Formula; Symmetry; System; Functional; Remark; Result; measured
Ru2Ni3CuAl6; P4mm; neutral antisite Cu on the Ru sublattice (Cu_{Ru}) (site 2 of 2), 48-atom cell, μi = μi(pure element); WC; doubtful: it includes the strain energy of another functional's geometry; formation energy 0.34 eV; -
ScNi3Ga2(10-10) surface; P63/mmc; 10.5 Å thick film; SCAN+rVV10; doubtful: it includes the strain energy of another functional's geometry; surface energy 2.28 J/m2; -
AuGa2Se4; P-42m; Ge atom occupying a Ga lattice site (Ge_{Ga}), 1/8 substitution; HSE06; -; substitution energy 0.54 eV; -
InGaNAs(1 1 0) surface; Pmc21; 16.4 Å thick film; r2SCAN; -; "mean distance to the nearest neighbour 2.116 Å; distance between the film's outermost nuclei 15.32 Å; shortest distance between two atoms 1.822 Å"; -
InAg17Te12; C2; -; r2SCAN; -; density of states within about 0.4 eV of the Fermi level 0.412 states/eV per atom; -
CsNa2YBr6; R3; neutral antisite Br on the Na sublattice (Br_{Na}) (site 2 of 2), 30 atoms/cell; DSH; -; "calculated widest gap near the Fermi level 4.503 eV; calculated gap between filled and empty levels 4.503 eV"; -
stannite-type Cu2HgSiTe4; -; Pb atom occupying a Cu lattice site (Pb_{Cu}), 1/10 substitution; r²SCAN+rVV10; -; substitution energy 1.34 eV; -
Ni7Au2; P-31m; Fe atom occupying a Ni lattice site (Fe_{Ni}) (next to 6 Au and 6 Ni), 1/21 substitution; r2SCAN; -; "density of states within about 0.4 eV of the Fermi level 1.059 states/eV per atom; spin polarisation near the Fermi level -70.30 %; net spin moment of the cell 18.63 μB; largest spin moment on one atom 3.293 μB"; -
Pb3CdS2Se2; R-3m; -; N12; doubtful; electron effective mass 0.25 m_e; -
ordered Sb2S0.5Te2.5; -; two-dimensional (2D) nanosheet; r2SCAN; -; ionization potential 5.00 eV; -
GeSi2; I41/amd; neutral Ge vacancy, 30-atom cell, Ge-rich; HSE06; doubtful: it includes the strain energy of another functional's geometry; formation energy 4.28 eV; -
B2 cobalt monoaluminide; -; Pb atom occupying a Co lattice site (Pb_{Co}), 1/16 substitution; PBEsol; -; "lattice constant a 2.873 Å; mean distance from the doped site to its 8 nearest neighbours 2.673 Å; change in volume per atom 5.542 %"; -
double perovskite MgLa2GeO6; -; Hf atom occupying a La lattice site (Hf_{La}), 1/8 substitution; HSE06; doubtful: it includes the strain energy of another functional's geometry; substitution energy 4.33 eV; -
tellurium (Te); Pm-3m; (1 1 0) face, 11.1 Å thick film; MVS; -; work function 4.86 eV; Te (hexagonal, P3121): work function = 4.95 eV
VPd2Zn(1 1 0) surface; P4/mmm; 7.7 Å thick film; LDA; doubtful; calculated band gap 0.00 eV; -
Sc6RuBi2; P-62m; neutral Bi vacancy, 27-atom cell; BEEF-vdW; -; density of states within about 0.4 eV of the Fermi level 1.105 states/eV per atom; -
NbW3S6Te2; Cm; neutral vacant S site (Va_{S}) (site 3 of 6), 24-atom cell, μi = μi(pure element); r²SCAN+D3(BJ); -; formation energy 3.15 eV; -
Zr5TiN6; P-3m1; Hf substituting for Ti, 1 in 4; HISS; -; density of states within about 0.4 eV of the Fermi level 0.269 states/eV per atom; -
La2AgCu; Pmc21; (110) surface, 11.0 Å film; HSE06; -; calculated band gap 0.00 eV; -
Au5Zn2Al2; C2/m; (001) surface, 10.4 Å film; PET-OMAD-S (machine-learned potential); doubtful: the cells may differ in a second way, such as a distortion that only some of them made, so their differences needn't come from the stated change; surface energy 0.77 J/m2; -
MgCr2O4; I41/amd; Ni substituting for Cr, 1 in 8; PBEsol; doubtful: the moment doesn't fit the electron count, so bands are partly filled on this k-mesh; "net spin moment of the cell 1.37 μB; largest spin moment on one atom 2.677 μB"; -
triclinic niobium trisulphide; -; -; HSE06+D3(BJ); -; "calculated widest gap near the Fermi level 0.990 eV; calculated gap between filled and empty levels 0.990 eV"; band gap = 1.0 eV (photoconduction edge)
Al3N2As; P3m1; neutral vacant As site (Va_{As}) (site 2 of 2), 48 atoms/cell; MS-B86bl; -; density of states within about 0.4 eV of the Fermi level 0.097 states/eV per atom; -
Y6SbP2Se3; P-1; Cl substituting for P, 1 in 6; HSE06; -; density of states within about 0.4 eV of the Fermi level 0.295 states/eV per atom; -